Simulation summary

We ran PBEsol on a film, in (10-10) orientation, of Ta2NbP3 (film thickness ca. 10 Å, Miller–Bravais indices {11-20} in the underlying hexagonal lattice) and found that its cell parameter a is 3.322 Å, its lattice parameter b is 5.693 Å, its avg. NN distance r_NN is 2.482 Å and its geometric thickness (center to center of the outermost atoms) is 8.313 Å.
We ran PBEsol on lithium substituting for nickel in cubic NiO (Fm-3m, cubic) (12.5% Li substitution) (remark: not the ground state; doubtful) and found that its cell parameter a is 4.070 Å and its change in cell volume per atom is -1.902 %.
We ran PBEsol on trigonal MgCd3Zn4O8 (P3m1, trigonal) and found that its cell parameter a is 6.726 Å and its lattice constant c is 5.470 Å.
We ran PBE on rhombohedral GaAlP2 (R3m, rhombohedral) and found that its cell parameter a is 3.894 Å and its lattice constant c is 19.07 Å.
We ran PBEsol on monoclinic GeSi9C2 (Pm, monoclinic) and found that its cell parameter a is 6.269 Å, its lattice parameter b is 3.553 Å and its lattice constant c is 8.771 Å.
When trigonal BaCd2P2 (P-3m1, trigonal) is calculated with PBEsol, the cell parameter a is 4.376 Å and the lattice constant c is 7.481 Å. Experimentally, it has a = 4.402 Å (powder, Guinier X-ray diffraction).
We ran PBEsol on ilmenite-type ZnGeO3 (R-3) and found that its cell parameter a is 4.982 Å, its lattice constant c is 13.83 Å, its calculated density is 6.235 g cm⁻³, its avg. NN distance r_NN is 1.903 Å and its minimum atomic pair distance r_min is 1.881 Å. In the lab, it shows a = 4.957, c = 13.86 Å (ilmenite type, high-pressure phase).
We ran PBE+D3(BJ) on monoclinic TaSnSe4 (P2/m, monoclinic) and found that its cell parameter a is 5.902 Å, its lattice parameter b is 3.628 Å, its lattice constant c is 6.765 Å, its calculated density is 7.058 g cm⁻³, its avg. NN distance r_NN is 2.620 Å and its conventional unit-cell parameter β is 91.25 °.
When monoclinic WTiO4 (P2/c, monoclinic) is calculated with PBE, the cell parameter a is 4.741 Å, the lattice parameter b is 5.644 Å, the lattice constant c is 4.894 Å, the calculated density is 7.509 g cm⁻³, the avg. NN distance r_NN is 1.946 Å and the conventional unit-cell parameter β is 93.03 °.
We ran PBE+D3(BJ) on monoclinic Ta2Se5 (C2/m, monoclinic) (remark: doubtful) and found that its cell parameter a is 15.46 Å.
We ran PBE on monoclinic Y2AlSnGe2 (C2/m, monoclinic) and found that its cell parameter a is 10.46 Å, its lattice parameter b is 4.249 Å, its lattice constant c is 6.017 Å, its calculated density is 5.832 g cm⁻³, its avg. NN distance r_NN is 2.874 Å and its conventional unit-cell parameter β is 93.30 °.
We ran PBE+D3(BJ) on bismuth substituting for titanium in triclinic Hf2TiS6 (P-1, triclinic) (1/4 substitution) and found that its cell parameter a is 3.600 Å, its lattice parameter b is 5.633 Å, its lattice constant c is 9.440 Å, its average distance from the impurity site to the 6 nearest atoms is 2.738 Å and its change in cell volume per atom is 2.368 %.
We ran r2SCAN on triclinic Al4P3Sb (P1, triclinic) and found that its cell parameter a is 3.988 Å, its lattice parameter b is 6.911 Å and its lattice constant c is 6.918 Å.
When silicon substituting for aluminum (site 3 of 3) in monoclinic GaAl3N4 (Pm, monoclinic) (1/12 substitution) is calculated with PBEsol, the cell parameter a is 5.077 Å, the lattice parameter b is 3.129 Å, the lattice constant c is 5.409 Å, the average distance from the impurity site to the 4 nearest atoms is 1.789 Å and the change in cell volume per atom is 0.484 %.
When Mo2SSe3 (P2/m) is calculated with r2SCAN+D3(BJ), the cell parameter a is 5.656 Å, the lattice parameter b is 3.268 Å, the lattice constant c is 12.87 Å, the calculated density is 6.435 g cm⁻³, the avg. NN distance r_NN is 2.462 Å and the conventional unit-cell parameter β is 90.49 °.
When phosphorus substituting for sulfur (site 2 of 3) in trigonal Sb2STe2 (P3m1, trigonal) (1/9 substitution) is calculated with PBE+D3(BJ), the cell parameter a is 4.130 Å, the lattice constant c is 28.69 Å, the average distance from the impurity site to the 3 nearest atoms is 2.685 Å and the change in cell volume per atom is -1.018 %.
We ran PBEsol on silicon substituting for nitrogen in rhombohedral BAlNP (R3m, rhombohedral) (1/7 substitution) and found that its cell parameter a is 3.211 Å, its lattice constant c is 16.20 Å, its average distance from the dopant site to its nearest neighbor is 1.956 Å and its change in cell volume per atom is 5.324 %.
When tin substituting for iron in rhombohedral BiFeO3 (R3c, rhombohedral) (1/6 substitution) is calculated with PBE, the cell parameter a is 5.690 Å, the lattice constant c is 14.14 Å, the average distance from the impurity site to the 6 nearest atoms is 2.096 Å and the change in cell volume per atom is 2.946 %.
We ran PBE on germanium substituting for gallium in orthorhombic InGaPAs (C222, orthorhombic) (1 in every 8, with -2.4% equibiaxial strain parallel to (110) in the ordered crystal's frame) and found that its cell parameter a is 5.696 Å, its lattice parameter b is 6.010 Å, its lattice constant c is 11.46 Å, its average distance from the impurity site to the 4 nearest atoms is 2.482 Å and its change in cell volume per atom is 0.691 %.
When hydrogen substituting for oxygen (site 2 of 4) in monoclinic YTaO4 (P21, monoclinic) (1/16 substitution) is calculated with PBE, the cell parameter a is 5.237 Å, the lattice parameter b is 5.226 Å, the lattice constant c is 5.399 Å, the average distance from the impurity site to the 2 nearest atoms is 2.124 Å and the change in cell volume per atom is 0.182 %.
When F substituting for O (next to 2 Ti) in Ba2TiNbO6 (Cmmm) (1 in 18) is calculated with r2SCAN, the cell parameter a is 8.086 Å, the lattice parameter b is 8.092 Å, the lattice constant c is 4.096 Å, the average distance from the impurity site to the 2 nearest atoms is 2.225 Å and the change in cell volume per atom is 0.817 %.
We ran r2SCAN on I substituting for Te (next to 2 Ga) in AlGaS2Te (Imm2) (1 in 6) and found that its cell parameter a is 7.100 Å, its lattice parameter b is 7.353 Å, its lattice constant c is 10.08 Å, its average distance from the impurity site to the 2 nearest atoms is 2.648 Å and its change in cell volume per atom is 1.903 %.
We ran PBEsol on ZrNi4As2 (P42/mnm) and found that its cell parameter a is 6.991 Å, its lattice constant c is 3.711 Å, its calculated density is 8.714 g cm⁻³, its avg. NN distance r_NN is 2.394 Å and its minimum atomic pair distance r_min is 2.326 Å.
We ran PBE+D3(BJ) on triclinic MoReS2Se2 (P1, triclinic) and found that its cell parameter a is 3.172 Å, its lattice parameter b is 5.544 Å and its lattice constant c is 12.83 Å.